Computed values

formula  symmetry  case  experiment  theory  remark  result
monoclinic Pb2 Se1 Te1  Cm  -  -  r2SCAN  -  density 7.720 g/cm³; mean distance to the nearest neighbour 3.012 Å; lattice constant a 17.59 Å; lattice constant b 4.409 Å; lattice constant c 11.06 Å; β of the conventional cell 111.0 °
orthorhombic Ta2 W3  Fmmm  -  -  PBEsol  -  formation energy 0.0 eV/atom
monoclinic La1 O8 Sc1 Ta2  Cm  neutral oxygen vacancy (V<sub>O</sub>) (site 4 of 8), 24-atom supercell, elemental reference states  -  PBE  -  formation energy 6.3 eV
monoclinic InSe  -  2D form, 4L  -  PBE+D3(BJ)  -  cleavage energy 0.5 J/m2
body-centered cubic Ta  -  -  volume = 18.01 Å³/atom (diffraction)  PBE  -  volume 18 Å³/atom
Zn5S4Se  R3m  In substituting for Zn (site 4 of 5), 1 in 20  -  PBEsol  -  lattice constant a 3.844 Å; lattice constant c 47.58 Å; mean distance from the doped site to its 4 nearest neighbours 2.604 Å; change in volume per atom 2.233 %
WC-type MoN  -  -  -  LDA  -  density of states within about 0.2 eV of the Fermi level 0.549 states/eV per atom; mean Fermi velocity 6.243 10⁵ m/s
tetragonal Ge2 Si1 Sn1  I-42d  -  -  HSE06@PBE  -  theoretical smallest direct gap 0.683 eV
Mo1 S5 Se1 W2  -  neutral sulfur-on-tungsten antisite (S<sub>W</sub>) (next to 5 S and 1 Se) in a sheet, 27-atom simulation cell  -  HSE06@PBE  -  theoretical widest gap near the Fermi level 0.540 eV; theoretical gap between filled and empty levels 0.540 eV
monoclinic Al2 Ga1 O6 Sc1  Cm  neutral aluminum vacancy (V<sub>Al</sub>) (site 1 of 2), 30-atom simulation cell  -  PBEsol  -  mean outward shift of the defect site's first shell of neighbours 0.223 Å; largest shift of a host atom 0.589 Å
Al3InN4  Cm  -  -  r2SCAN  -  theoretical smallest direct gap 2.772 eV
B2 VFe (110) surface  -  slab thickness = 8.0 Å  -  PBEsol  -  work function 4.6 eV
triclinic Hf2 S4 Se3 Te1 Zr2  P1  -  -  PBEsol  -  formation energy -1.0 eV/atom
NbSiC2  P63mc  (10-10) surface, 5.5 Å film  -  r2SCAN+rVV10  -  theoretical band gap 0.3 eV
tetragonal Ni1 Si4 Ti1 (101) surface  P4/mmm  slab thickness = 9.5 Å  -  r2SCAN  -  work function 5.1 eV
monoclinic Ge1 N4 Si2 (010) surface  P2<sub>1</sub>/m  slab thickness = 6.0 Å  -  PBE  -  ionization energy 6.2 eV
cubic C1 Nb1 (110) surface  F-43m  slab thickness = 6.8 Å  -  PBE  -  density of states within about 0.2 eV of the Fermi level 0.309 states/eV per atom
Si2GeSn  P3m1  In substituting for Si (next to 1 Ge and 3 Sn), 25% In  -  LDA  -  density of states within about 0.4 eV of the Fermi level 0.183 states/eV per atom
scheelite-type RbTcO<sub>4</sub> (001) surface  -  slab thickness = 13.1 Å  -  HSE06  -  theoretical band gap 4.9 eV
NbRh  P4/mmm  (110) surface, 10.0 Å film  bulk NbRh (L1_0, P4/mmm): band gap = 0 eV (a metal, no gap)  r2SCAN+rVV10  -  theoretical band gap 0.0 eV
monoclinic Ga1 In1 N2 (010) surface  Cm  slab thickness = 8.4 Å  -  PBEsol  -  mean distance to the nearest neighbour 1.961 Å; distance between the film's outermost nuclei 7.032 Å; shortest distance between two atoms 1.850 Å
trigonal Hf1 Se1 Te1  P3m1  2D form, layer count 1  -  rSCAN  doubtful: it includes the strain energy of another functional's geometry  formation energy -1.2 eV/atom
HfSnO4  Cmmm  neutral Sn vacancy, 24-atom cell  -  PBEsol  -  net spin moment of the cell 3.986 μB; largest spin moment on one atom 0.611 μB
monoclinic B2 Mg1 S6 Sr2  C2/m  -  -  HSE06@PBE  -  theoretical widest gap near the Fermi level 2.621 eV; theoretical gap between filled and empty levels 2.621 eV
As2Se3  C2/m  sheet, 1 layer  -  PBE+D3(BJ)  -  cleavage energy 0.5 J/m2
rhombohedral C2 Hf1 Si1  R3m  antimony on the silicon site (Sb<sub>Si</sub>), biaxially strained by +2.25% in the ordered crystal's own (0001) plane, 1 out of 7  -  r2SCAN  -  largest spin moment on one atom 0.058 μB
Bi1 S1 Sb1 Te2  -  neutral antimony-on-tellurium antisite (Sb<sub>Te</sub>) (next to 2 Bi and 1 Sb) in a sheet, 20-atom supercell, elemental reference states  -  SevenNet-0 (machine-learned potential)  -  formation energy 0.8 eV
tetragonal Pb1 Pd1 Ru1 Zn1  P4mm  -  -  PBEsol  -  density of states within about 0.2 eV of the Fermi level 0.431 states/eV per atom; mean Fermi velocity 4.785 10⁵ m/s; shear modulus (Hill average) 42.55 GPa; Young's modulus (Hill average) 116.7 GPa; elastic constant C11 199.3 GPa; elastic constant C12 134.0 GPa
triclinic Mn1 Na1 O2  P-1  neutral sodium vacancy (V<sub>Na</sub>), 32-atom simulation cell  -  PBEsol  -  mean outward shift of the defect site's first shell of neighbours 0.102 Å; largest shift of a host atom 0.259 Å
tetragonal Al2 Co1 (001) surface  I4/mmm  slab thickness = 4.1 Å  -  PBE  -  theoretical band gap 0.0 eV
rhombohedral Bi1 Sb1 Se2 Te1  R3m  -  Bi1 Sb1 Se2 Te1 (tetradymite solid solution, R-3m): band gap = 0.3 eV (77 K, scanning tunneling spectroscopy)  HSE06@PBE  -  theoretical smallest direct gap 0.704 eV
β-BaCu<sub>2</sub>S<sub>2</sub> (100) surface  -  slab thickness = 3.9 Å  -  PBE  -  ionization energy 2.2 eV